We ran SevenNet-l3i5 (machine-learned potential) on K2Nb2O3Se3 (space group R3m, rhombohedral) and found that its volume is 20 Å³/atom.
We ran DFT-PBEsol on ZrMoP (space group P-62m, hexagonal) (+0.8% biaxial strain in the (0001) plane) and found that its volume is 16 Å³/atom.
When CsCrP2Te7 (space group C2, monoclinic) (-2% uniaxial strain along [100]) is calculated with DFT-PBE, the volume is 40 Å³/atom.
When In3SbP2 (space group I-4m2) (-1% biaxial strain in the (110) plane) is calculated with DFT-PBE, the volume is 29 Å³/atom.
When RhCo (space group R-3m) is calculated with DFT-PBEsol, the volume is 12 Å³/atom.
When B2NSb (space group R3m) is calculated with DFT-r2SCAN, the volume is 12 Å³/atom.
When SrPbTi2O6 (space group I4mm) is calculated with DFT-PBEsol, the volume is 12 Å³/atom.
When Se (space group C2/m) is calculated with DFT-r2SCAN, the volume is 23 Å³/atom. Measurements on Se (P21/c) find a volume of 30.13 Å³/atom (diffraction).
We ran PBE+D3(BJ) on HgZnSbI (space group P3m1, trigonal) and found that its volume is 33 Å³/atom.
We ran PET-OMat-S (machine-learned potential) on CrTi6C4Al (space group P-6m2) and found that its volume is 12 Å³/atom.
When WNb2CN2 (space group P-6m2, hexagonal) is calculated with MACE-MPA-0 (machine-learned potential), the volume is 11 Å³/atom.
We ran GFN1-xTB (tight binding) on SnSi4Ge5 (space group Cm, monoclinic) and found that its volume is 24 Å³/atom.